Lattice constant a: calculated and measured

### Zr5NiSb3 (P63/mcm)
| source | value | notes |
|---|---|---|
| DFT (PBE) | 8.62 Å | calculated |
| r2SCAN meta-GGA | 8.615 Å | calculated |
| lab | 8.53 Å | Hf5Sn3Cu type |

### D023 ZrAl3 (I4/mmm)
| source | value | notes |
|---|---|---|
| PBE0 | 3.997 Å | calculated |
| HSE06 hybrid DFT | 3.994 Å | calculated |
| DFT (PBE) | 4.013 Å | calculated |
| lab | 3.998 Å | diffraction |
| lab | 4.011 Å | ZrAl3 type (DO23) |
| lab | 4.016 Å | tetragonal |
| lab | 4.01 Å | ZrAl3 type (D0_23) |

### Zn4P6N12Se (I-43m)
| source | value | notes |
|---|---|---|
| HSE06 hybrid DFT | 8.235 Å | calculated |
| r2SCAN meta-GGA | 8.225 Å | calculated |
| lab | 8.239 Å | cubic |

### Gd3InN (Pm-3m)
| source | value | notes |
|---|---|---|
| DFT (PBE) | 4.885 Å | calculated |
| lab | 4.863 Å | diffraction |

### Sr2Mn3As2O2 (I4/mmm)
| source | value | notes |
|---|---|---|
| DFT (PBEsol) | 3.899 Å | calculated |
| lab | 4.142 Å | powder X-ray diffraction |
| lab | 4.16 Å | - |

### Ba2UCuO6 (I4/mmm)
| source | value | notes |
|---|---|---|
| DFT (PBEsol) | 5.726 Å | calculated |
| lab | 5.785 Å | - |

### A15 Cr3Si
| source | value | notes |
|---|---|---|
| r2SCAN meta-GGA | 4.48 Å | calculated |
| DFT (PBE) | 4.512 Å | calculated |
| revPBE | 4.533 Å | calculated |
| lab | 4.564 Å | A15, X-ray diffraction |

### PuTe (Fm-3m)
| source | value | notes |
|---|---|---|
| DFT (PBEsol) | 6.172 Å | calculated |
| lab | 6.183 Å | NaCl type |
| lab | 6.177 Å | NaCl type, 298 K |
| lab | 6.151 Å | 300 K |
| lab | 6.15 Å | NaCl type |

### TlInS2-II (R-3m)
| source | value | notes |
|---|---|---|
| DFT (PBEsol) | 3.842 Å | calculated |
| lab | 3.83 Å | α-NaFeO2 type, 298 K |

### Rb2WCl6 (Fm-3m)
| source | value | notes |
|---|---|---|
| DFT (PBE) | 10.2 Å | calculated |
| lab | 9.957 Å | 293 K, diffraction |

### beta-ErH2
| source | value | notes |
|---|---|---|
| DFT (PBEsol) | 5.146 Å | calculated |
| lab | 5.123 Å | - |

### NbCrSi (P-62m)
| source | value | notes |
|---|---|---|
| DFT (PBE) | 6.638 Å | calculated |
| DFT (PBEsol) | 6.584 Å | calculated |
| lab | 6.597 Å | Fe2P type |